DFT results

Within LDA, PbSnSeS (Pmm2) (remark: without LO-TO splitting) is found to have a highest zone-center phonon frequency of 203 cm-1. Within PBEsol, CuTlGeS4 (I-4) is found to have a mean electron effective mass of 0.13 m_e. Ti<sub>2</sub>S<sub>3</sub>Se (P-3m1) was studied in r²SCAN+D3(BJ), where its density equals 3.791 g/cm³, its mean distance to the nearest neighbour equals 2.438 Å, its lattice constant a equals 6.862 Å, its lattice constant c equals 5.819 Å and its mean distance from the Ti site to its 6 nearest neighbours equals 2.448 Å. Within r²SCAN+SOC, La<sub>2</sub>PtCu (Amm2) is found to have a density of states within about 0.2 eV of the Fermi level of 0.861 states/eV per atom. Within WC, Co<sub>2</sub>AgAl (Fmmm) is found to have a net magnetic moment of 0.57 μB/atom. AgGaTe<sub>2</sub> (C2) was studied in r²SCAN+D3(BJ)-ATM (remark: doubtful: the gap is so narrow that the bands may be crossed or inverted), where its calculated band gap equals 0.11 eV. When AgGaTe2 (chalcopyrite, I-42d) is measured, the band gap is 1.32 eV (direct). Within HSE06, rocksalt BaO ((001) in-plane biaxial strain of +2.4%, no out-of-plane cell relaxation) is found to have a calculated band gap of 3.27 eV. In experiments on unstrained BaO (Fm-3m), the band gap is 4.2 eV (single crystal). Within HSE12s, Ti6Al3CN2 (C2/m) is found to have a density of states within about 0.4 eV of the Fermi level of 0.360 states/eV per atom. GeSi<sub>4</sub>C<sub>5</sub> (I-4m2) was studied in BLYP (remark: doubtful: it includes the strain energy of another functional's geometry), where its formation energy equals -0.14 eV/atom. HfZrTaNbGe2 (C2/c) was studied in mBEEF, where its calculated band gap equals 0.00 eV. Ba<sub>2</sub>AlO<sub>3</sub>Br (P4/nmm) was studied in DD-r²SCANH, where its calculated band gap equals 5.89 eV. MgScAu<sub>2</sub>Si<sub>2</sub> (P-6m2) was studied in SCAN, where its density of states within about 0.2 eV of the Fermi level equals 0.314 states/eV per atom. In<sub>3</sub>GaBi<sub>4</sub>S<sub>4</sub> (P1) was studied in rVV10, where its volume equals 30.0 Å³/atom. Within PBEsol, Nb<sub>4</sub>Cu (Fmmm) is found to have an elastic Debye temperature of 319.7 K. KLaO<sub>2</sub> (P6<sub>3</sub>/mmc) was studied in r²SCAN+D4, where its volume equals 18.5 Å³/atom. Measurements on KLaO2 (R-3m) find a volume of 18.49 Å³/atom (diffraction). AlN (-0.5% strain applied along the [0001] axis) was studied in PET-OMat-S (machine-learned potential) (remark: without LO-TO splitting), where its highest zone-center phonon frequency equals 712 cm-1. In experiments on AlN (F-43m), the highest zone-centre phonon is 646 cm⁻¹ (film, infrared spectroscopic ellipsometry). Within r²SCAN+SOC, Rb<sub>2</sub>K<sub>2</sub>AuICl<sub>2</sub> (P2/m) is found to have a mean electron effective mass of 0.65 m_e. Within SCAN, Sn<sub>2</sub>HfSiO<sub>6</sub> (R3) (under biaxial strain of -3% in the (0001) plane) is found to have a calculated band gap of 2.06 eV. Within HSE06, Co<sub>3</sub>Cd<sub>2</sub>B<sub>2</sub> (Cmmm) is found to have a density of states within about 0.2 eV of the Fermi level of 0.227 states/eV per atom, a spin polarisation near the Fermi level of -17.53 % and a largest spin moment on one atom of 1.969 μB. Within r2SCAN, Sc<sub>2</sub>CuAgSe<sub>4</sub> (Cm) (pressurized to 3 GPa) is found to have a volume of 21.2 Å³/atom. Within HSE06, CdHgSTe (Cm) is found to have a volume of 30.2 Å³/atom. Within PBEsol, Ba<sub>2</sub>LaBiO<sub>6</sub> (Fm-3m) is found to have a Poisson's ratio (Hill average) of 0.367, a longitudinal speed of sound in a polycrystal of 4.811 km/s, a transverse speed of sound in a polycrystal of 2.207 km/s and an elastic Debye temperature of 287.8 K. RbBrF<sub>2</sub> (P6<sub>3</sub>/mmc) (under biaxial strain of -2% in the (0001) plane) was studied in LDA (remark: without LO-TO splitting), where its highest zone-center phonon frequency equals 528 cm-1. Within HSE06, K<sub>2</sub>H<sub>2</sub>Te (C2/c) is found to have a volume of 27.8 Å³/atom.